With r²SCAN, we obtain for rock-salt NiO (biaxial ε∥ = +0.8%, (110) plane) (remark: not the ground state) a highest spin magnetic moment among all atomic sites of 1.696 μ_B. Experiment gives unstrained NiO (rock salt, Fm-3m) an ordered moment of 1.8 μB (for Ni, approximate).
With r²SCAN0, we obtain for VF2 [P42/mnm] (-0.5% biaxial strain in the (001) plane) a highest spin magnetic moment among all atomic sites of 2.737 μ_B.
Calculations on orthorhombic ordered Na₀.₅Li₀.₅NiO₂ [Imma, no. 74] with r²SCAN yield a highest spin magnetic moment among all atomic sites of 1.550 μ_B.
With HSE, we obtain for epsilon-LiV₂O₅ a highest spin magnetic moment among all atomic sites of 0.615 μ_B.
With GGA-PBE, we obtain for cubic Ti₃Ni₃B [Fd3̄m, no. 227] a highest spin magnetic moment among all atomic sites of 0.000 μ_B.
Calculations on orthorhombic ScFe₂VO₆ [Cmc2₁, no. 36] with r²SCAN yield a highest spin magnetic moment among all atomic sites of 3.640 μ_B.
Calculations on hexagonal MgCdCr₃O₈ [P6₃mc, no. 186] with r²SCAN yield a highest spin magnetic moment among all atomic sites of 2.240 μ_B.
Calculations on a sheet of NiIBr (+1% biaxial strain in its plane) with GGA-PBEsol yield a highest spin magnetic moment among all atomic sites of 1.261 μ_B, an E_strain of 1.419 meV per atom and an average in-plane stress σ2D (+ tensile, − compressive) of 0.612 N/m.
With r²SCAN, we obtain for ScCrFeCoO6 [R3] (+2.25% shear strain between [1-100] and [0001]) a highest spin magnetic moment among all atomic sites of 3.861 μ_B.
Calculations on tetragonal Sr₄ReCrO₈ [P4/mmm, no. 123] with r²SCAN yield a highest spin magnetic moment among all atomic sites of 2.520 μ_B.
Calculations on orthorhombic HfNbTi₂O₈ [Cmm2, no. 35] (at 2.5 gigapascals) with r²SCAN yield a highest spin magnetic moment among all atomic sites of 0.394 μ_B.
Calculations on ReMn2O6 [P42/mnm] with PBE+U yield a highest spin magnetic moment among all atomic sites of 4.210 μ_B.
With GGA-PBEsol, we obtain for Li2MnF6 [P42/mnm] (-2.4% biaxial strain in the (001) plane) a highest spin magnetic moment among all atomic sites of 2.696 μ_B, an E_strain of 5.967 meV per atom and a mean in-plane normal stress in the tension-positive convention of -3.277 GPa.
Calculations on monoclinic V₃CrO₆ [C2, no. 5] with r²SCAN yield a highest spin magnetic moment among all atomic sites of 2.870 μ_B.
With GGA-PBE, we obtain for monoclinic Mn₃SSe₂ [C2/m, no. 12] a highest spin magnetic moment among all atomic sites of 4.093 μ_B and a directionally averaged hole effective mass (harmonic mean) of 0.241 m0.
Calculations on cubic K₃MoBr₆ [Fm3̄m, no. 225] (in the K₃MoCl₆ lattice) with HSE06@PBE yield a highest spin magnetic moment among all atomic sites of 2.257 μ_B.
With r²SCAN, we obtain for NiWO4 [P2/c] (+1.5% biaxial strain in the (001) plane) a highest spin magnetic moment among all atomic sites of 1.676 μ_B, an E_strain of 4.036 meV per atom and a mean in-plane normal stress in the tension-positive convention of 4.246 GPa. Measurements on unstrained NiWO4 (P2/c) find an ordered moment of 2.25 μB (single crystal, for Ni, single-crystal neutron diffraction).
Calculations on tetragonal CuMnTaO₄ [P4₃22, no. 95] with PBE+U yield a highest spin magnetic moment among all atomic sites of 4.600 μ_B.
Calculations on tetragonal MnZn₃Fe₈O₁₆ [P4̄m2, no. 115] with r²SCAN yield a highest spin magnetic moment among all atomic sites of 4.270 μ_B.
Calculations on hexagonal Zr₉MoCr₃Ni [P6₃/mmc, no. 194] with GGA-PBE yield a highest spin magnetic moment among all atomic sites of 0.000 μ_B.
Calculations on calcite-type FeBO₃ [R3̄c, no. 167] with PBE+U (remark: not the ground state) yield a highest spin magnetic moment among all atomic sites of 4.282 μ_B. When FeBO3 (R-3c) is measured, the ordered moment is 4.7 μB (for Fe, 77 K).
Calculations on Mg4MnNi3O8 [R-3m] with r²SCAN yield a highest spin magnetic moment among all atomic sites of 4.500 μ_B.
Calculations on MnPS3 [C2/m] with MS2 yield a highest spin magnetic moment among all atomic sites of 4.222 μ_B. Experiment gives it an ordered moment of 4.43 μB (monoclinic layered, antiferromagnetic, for Mn, neutron powder diffraction).
Calculations on tetragonal MnFe₂Al [I4/mmm, no. 139] (at 3 gigapascals) with LDA yield a highest spin magnetic moment among all atomic sites of 2.006 μ_B.